| compound | space group | system | measured | method | remark | result |
|---|---|---|---|---|---|---|
| orthorhombic La2MnCuSi4 | Amm2 | - | - | r²SCAN | - | magnetic moment per atom 0.4 μB/atom |
| tetragonal Au2AsPS8 | P-4 | - | - | r²SCAN | - | hole conductivity effective mass (directional harmonic mean) 1.246 m0 |
| Ca2NbN3 | C2/c | - | - | r²SCAN | - | computed band-gap energy 2.7 eV |
| rhombohedral CsI3 (cesium triiodide) | R-3m | - | CsI3 (orthorhombic, Pnma): formation enthalpy = -361 kJ/mol | DFT-LDA | doubtful: it includes the strain energy of another functional's geometry | enthalpy of formation -1.1 eV/atom |
| cubic MnCo7 | Fm-3m | - | - | r²SCAN | - | magnetic moment per atom 1.9 μB/atom |
| trigonal HgB2C8N8 | P-3m1 | - | a = 7.817, c = 6.017 Å | rev-vdW-DF2 | - | ρ 2.272 g/cc; mean NN distance 1.269 Å; lattice parameter a 7.842 Å; unit-cell parameter c 5.905 Å; mean distance between the mercury site and the 6 closest atoms 2.379 Å |
| orthorhombic ZnGaNO | Pca21 | uniaxial strain ∥ [100]: -1.5% | - | r²SCAN | - | computed band-gap energy 1.7 eV |
| cubic ordered Mg0.5Zn0.5Al2O4 | F-43m | at 8 GPa | - | HSE | - | computed minimum direct band gap 6.768 eV |
| trigonal CaSn2S3 | P-3m1 | - | - | HISS | - | average electron effective mass 0.25 m0 |
| Co2AlSi2 | P-3m1 | +1.12% shear strain between [1-100] and [11-20] | - | r²SCAN | - | density of states within about 0.2 eV of the Fermi energy 0.284 states/eV per atom; strain energy per atom 0.582 meV atom⁻¹; shearing stress (τ) 1.386 GPa |
| monoclinic C3H9ClGe | P21/m | - | - | CAM-B3LYP | - | computed minimum direct band gap 9.749 eV |
| Mo2Ni7 | C2/m | - | - | DFT-LDA | doubtful: it includes the strain energy of another functional's geometry | enthalpy of formation 0.0 eV/atom |
| Si3Ge6C | R3m | +1% uniaxial strain along [0001] | - | GGA-PBEsol | - | density of states within about 0.2 eV of the Fermi energy 0.073 states/eV per atom; strain energy per atom 1.042 meV atom⁻¹; uniaxial stress σ (positive in tension) 1.752 GPa |
| K4Na2SbBi | P-6m2 | - | - | GW (G₀W₀@HSE06) | - | computed band-gap energy 0.9 eV |
| Ru2Sn3Pb | Fmm2 | - | - | HSE12 | - | density of states within about 0.2 eV of the Fermi energy 0.434 states/eV per atom |
| rhombohedral K2CdSnBr6 | R3 | - | - | PET-OMAD-S (machine-learned potential) | - | elastic stiffness coefficient c44 8.92 GPa; VRH Poisson's ratio 0.363; speed of sound (longitudinal, polycrystalline) 2.929 km/s; transverse wave speed cT in a polycrystalline solid 1.359 km/s; θD from elastic constants 141.3 K |
| tetragonal Y3Pd2Cd | P4/mmm | - | - | r2SCAN+rVV10 | - | density of states within about 0.2 eV of the Fermi energy 0.609 states/eV per atom |
| SbI3 | P-31m | - | SbI3 (R-3): band gap = 2.3 eV | HSEsol | - | computed minimum direct band gap 2.289 eV |
| Ag3InSn3Bi | Pmm2 | - | - | rMGGAC | - | density of states within about 0.2 eV of the Fermi energy 0.415 states/eV per atom |
| ScTaCo | P4/nbm | - | - | GGA-PBEsol | - | elastic stiffness coefficient c33 211.8 GPa; elastic stiffness coefficient c44 16.40 GPa; VRH Poisson's ratio 0.416; speed of sound (longitudinal, polycrystalline) 4.262 km/s; transverse wave speed cT in a polycrystalline solid 1.616 km/s; θD from elastic constants 215.6 K |
| CsHSe | P21/m | - | - | HSE | - | volume 35 Å^3/atom |
| tetragonal ZrPd2Ge3 | I4/mmm | in the ZrNi2Ge3 lattice | - | BEEF-vdW | - | density of states within about 0.4 eV of the Fermi energy 0.340 states/eV per atom |
| monoclinic C8H18As2O4 | C2/m | - | - | r2SCAN+D3(BJ) | - | computed band-gap energy 4.7 eV |
| hexagonal URhAl | P-62m | uniaxial strain ∥ [0001]: +2.25% | unstrained URhAl (ZrNiAl type, P-62m): ordered moment = 0.94 μB (for U, polarized neutron diffraction) | TM | - | density of states within about 0.2 eV of the Fermi energy 1.221 states/eV per atom; spin polarisation in the vicinity of the Fermi level 43.60 %; largest on-site spin moment 1.943 μ_B |